First-principles data

With r²SCAN, we obtain for B3W2 (Imm2, #44) a volume per atom of 9.7 A^3/atom.

With r²SCAN, we obtain for ErNiGe3 (Cmmm) a volume per atom of 17.5 A^3/atom.

Calculations on Bi5CaIn2 (I4/mmm, #139) with r2SCAN+rVV10 yield a volume per atom of 29.5 A^3/atom.

With r²SCAN, we obtain for CaO3Pt (P6_322, #182) a volume per atom of 13.8 A^3/atom. As measured, CaO3Pt (Cmcm) has a volume of 11.40 Å³/atom (diffraction).

With r²SCAN, we obtain for Ni2SnTm2 (P4/mbm, #127) a volume per atom of 18.8 A^3/atom.

With r²SCAN, we obtain for Au9Ca2MgZn2 (C222, #21) a volume per atom of 18.9 A^3/atom.

With r2SCAN+U, we obtain for FeMg4Mo5O30Sr10 (P-1, #2) a volume per atom of 12.3 A^3/atom.

With r²SCAN, we obtain for AcBeGaO4 (I-4) a volume per atom of 13.8 A^3/atom.